Ba2HfZrS6 in Fm-3m | r²SCAN+rVV10 | bulk modulus: 82 GPa
ZrSnSeS3 in #31 | r²SCAN+rVV10 | bulk modulus: 34 GPa
Y2ZrAlN in P4/mmm | DFT (r2SCAN) | bulk modulus: 108 GPa
RhPd2Au intermetallic in #166 | DFT (r2SCAN) | bulk modulus: 183 GPa
Ba4Sr3Ca4 intermetallic in #12 | DFT (r2SCAN) | bulk modulus: 11 GPa
Zr4FeGa in P4/mcc | DFT (r2SCAN) | bulk modulus: 110 GPa
hafnium iron germanide (HfFe6Ge6) in #191 | DFT (r2SCAN) | bulk modulus: 145 GPa
europium boride (EuB6) in #221 | DFT (r2SCAN) | bulk modulus: 157 GPa [lab value: bulk modulus = 141 GPa]
strontium ruthenium oxide (Sr4RuO6) in #167 | DFT (r2SCAN) | bulk modulus: 106 GPa
Co9Ge4B2 in #121 | DFT (r2SCAN) | bulk modulus: 207 GPa
barium yttrium telluride (Ba2YTe3) in #12 | r²SCAN+rVV10 | bulk modulus: 42 GPa
C10H7N3O5Zn in #9 | r²SCAN+rVV10 | bulk modulus: 33 GPa
HfPd7 intermetallic in #225 | DFT (r2SCAN) | bulk modulus: 187 GPa
Ca2Ag3Zn4In intermetallic in #115 | DFT (r2SCAN) | bulk modulus: 62 GPa
YCoBN in P4/nmm | DFT (r2SCAN) | bulk modulus: 207 GPa
lanthanum rhodium silicide (La2Rh5Si2) in #123 | DFT (r2SCAN) | bulk modulus: 130 GPa